When ordered In0.5Al0.5Sb in R3m is calculated with r²SCAN+rVV10, the formation enthalpy is -0.20 eV per atom. When Mg3As2Te2Se4 in R-3m (temperature: 600, bands: hse06, carriers: electrons, doping: 19) is calculated with r²SCAN's bands fitted to HSE06's (with spin-orbit coupling), the HSE06 band gap of the underlying bands, including spin–orbit coupling is 1.28 eV. When rock-salt NbC in Fm-3m is calculated with DFT (r2SCAN), the total magnetic moment per atom is 0.00 μB/atom. When CuCsO in I4/mmm (temperature: 300) is calculated with Boltzmann equation in r²SCAN+U, the average lattice thermal conductivity at 300 K from the Boltzmann transport equation with r2SCAN+U is 1.23 W/(m K), the r2SCAN+U BTE phonon thermal conductivity κ_ph in the direction of poorest heat conduction at 300 K is 1.18 W/(m K), the lattice thermal conductivity anisotropy κ_max/κ_min at 300 K (r2SCAN+U, BTE) is 1.14, the r2SCAN+U average phonon linewidth-to-frequency ratio at 300 K is 4.3 % and the fraction of the lattice thermal conductivity from wave-like tunneling at 300 K in r2SCAN with a Hubbard U correction is 12 %. When GaZnGeN3 in P21 is calculated with hybrid DFT (HSE06), the calculated smallest valence-to-conduction band separation at the same k-point is 3.10 eV and the bandgap calculated with spin–orbit coupling (SOC) is 3.10 eV. Measurements on GaZnGeN3 (alloy, P63mc) find a band gap of 3.03 eV (diffuse reflectance). When SiAsTe3 in R-3 (temperature: 600, bands: hse06, carriers: holes, doping: 19) is calculated with r²SCAN's bands fitted to HSE06's (with spin-orbit coupling), the HSE06 band gap of the underlying bands, including spin–orbit coupling is 1.61 eV. When TlCuPSe3 in P21/c is calculated with DFT (r2SCAN), the modulus of rigidity (G) is 7 GPa and the Young modulus is 19 GPa. When the (001) face of PbFCl-type NdOCl is calculated with r²SCAN+rVV10, the surface energy per unit area is 0.41 J m-2. When PaSr2P3 in C2/c is calculated with r²SCAN+rVV10, the formation enthalpy is -1.41 eV per atom. We ran DFT (r2SCAN) on the (010) face of Ti7AlNaO16 in Pmm2 (remark: perhaps lowered by a distortion) and found that its surface energy per unit area is 0.37 J m-2. We ran HSEsol on WVO4 in P-1 and found that its total magnetic moment per atom is 0.00 μB/atom. We ran DD-RSH-CAM with spin-orbit coupling on Cs4Te2Se3S in Pm and found that its calculated VBM–CBM gap is 1.85 eV. We ran DFT (r2SCAN) on the (11-20) surface of Be10O7N2 in R3m and found that its VBM depth below vacuum is 5.45 eV. We ran Boltzmann equation in PET-MAD, on a structure that the potential relaxed and DFT didn't on Cu3TaTe3S in R3m (temperature: 300) and found that its κ_C/(κ_P + κ_C) at 300 K (phonon BTE, ML potential) is 0.96 %, its proportion of heat-carrying phonon scattering due to 4-phonon interactions at 300 K (Peierls-Boltzmann equation, machine-learning force field) is 12.9 %, its phonon MFP at 50% of cumulative κ_L at 300 K from the Boltzmann transport equation with an MLIP is 106.8 nm, its phonon thermal conductivity along a at 300 K from the BTE with MLIP force constants is 4.93 W/(m K), its κ_L along b at 300 K (BTE, MLIP) is 4.93 W/(m K) and its lattice thermal conductivity along [001] at 300 K obtained by solving the BTE with MLIP force constants is 5.03 W/(m K). We ran Boltzmann equation in r²SCAN+rVV10 on MgSb2 in I4122 (temperature: 300) and found that its isotropic average of the lattice thermal conductivity tensor at 300 K (Boltzmann transport, r2SCAN meta-GGA) is 3.48 W/(m K), its lowest principal lattice thermal conductivity at 300 K from the phonon Boltzmann equation with r2SCAN force constants is 3.09 W/(m K), its κ_ph anisotropy ratio (max/min, 300 K, r2SCAN-BTE) is 1.37, its mean fractional phonon linewidth at T = 300 K from r²SCAN Boltzmann transport calculations is 1.11 % and its Wigner coherence term as a fraction of the total lattice thermal conductivity at 300 K (r2SCAN, Boltzmann transport) is 1.45 %. When SnHgF6 in R-3 is calculated with DFT (r2SCAN), the D_calc is 5.91 g/cm^3, the formation energy ΔE_cp relative to the most competing phases is -32 meV per atom and the cohesive energy (E_coh) is 3.42 eV per atom. We ran DFT (r2SCAN) on the (100) face of ordered ZnGe0.5Si0.5N2 in I-4 and found that its surface energy per unit area is 3.33 J m-2. When Sn2BaTlO6 in Fm-3m is calculated with r²SCAN+rVV10, the total magnetic moment per atom is 0.00 μB/atom. When Ag2Sn2Te3 in R-3m is calculated with r²SCAN+rVV10, the formation enthalpy is -0.18 eV per atom. We ran linear response in r²SCAN on Nb3As2Te2 in P-3m1 and found that its e-ph coupling parameter λ from the r²SCAN meta-GGA is 0.81. We ran Boltzmann equation in the hybrid HSE06 on ordered CsBa0.25Sr0.75AsO3 in R3 (temperature: 300) and found that its HSE06 lattice thermal conductivity κ_lat at 300 K, averaged over x, y and z is 0.42 W/(m K), its min. principal κ_L (300 K, BTE, HSE06) is 0.42 W/(m K), its anisotropy factor κ_lat(max)/κ_lat(min) at T = 300 K from the BTE with the HSE06 hybrid functional is 1.01, its phonon ⟨Γ/ω⟩ at 300 K (HSE06, BTE) is 6.36 % and its proportion of lattice thermal conductivity due to interband phonon tunnelling at 300 K (Boltzmann transport, HSE06) is 48.74 %. When the (001) face of Ti2BaO5 in Cmcm is calculated with DFT (r2SCAN) (remark: perhaps lowered by a distortion), the surface energy per unit area is 0.44 J m-2. We ran r²SCAN+rVV10 on In2SeS2 in I41md and found that its D_calc is 4.10 g/cm^3, its formation energy ΔE_cp relative to the most competing phases is 70 meV per atom and its cohesive energy (E_coh) is 3.50 eV per atom. When ordered Mg0.125Cd0.875Te2 in P-1 is calculated with derived from AMSET without the carriers' screening of phonons (r²SCAN's bands fitted to HSE06's, with spin-orbit coupling), and from the phonons' Boltzmann equation (r²SCAN+rVV10), the figure of merit zT at 900 K and optimal electron doping, with κ_l scaled from its 300 K value is 1.88. When VMgO3 in Cmcm is calculated with Boltzmann equation in the hybrid HSE06 (remark: without scattering by spins), the anisotropy factor κ_lat(max)/κ_lat(min) at T = 600 K from the BTE with the HSE06 hybrid functional is 1.35, the min. principal κ_L (600 K, BTE, HSE06) is 5.48 W/(m K) and the HSE06 lattice thermal conductivity κ_lat at 600 K, averaged over x, y and z is 6.6 W/(m K). When Mg12Ca7Li2P12S2 in P3m1 (gap: G0W0, wavelength: 589, thickness: 500) is calculated with G0W0 from r²SCAN, the one-shot GW gap E_g to which the spectrum is adjusted is 2.05 eV and the calculated G₀W₀ gap is 2.05 eV. When KH in P63/mmc is calculated with hybrid DFT (HSE06), the calculated VBM–CBM gap is 4.30 eV. When the (001) face of Ga2TlRbTe3 in P2/m is calculated with r²SCAN+rVV10 (remark: may be polar), the surface energy per unit area is 0.64 J m-2. When Be2SiC2 in Ibca is calculated with r²SCAN+rVV10, the mean atomic volume is 8.3 Å³ per atom. We ran hybrid DFT (HSE06) on Zn5CdSe3S3 in Pmm2 and found that its formation enthalpy is -0.88 eV per atom. When Zr2PtSe6 in P-31m is calculated with hybrid DFT (HSE06), the calculated smallest valence-to-conduction band separation at the same k-point is 1.43 eV. We ran r²SCAN+rVV10 on Bi2Pt2MgLu in P-4m2 and found that its incompressibility is 99 GPa.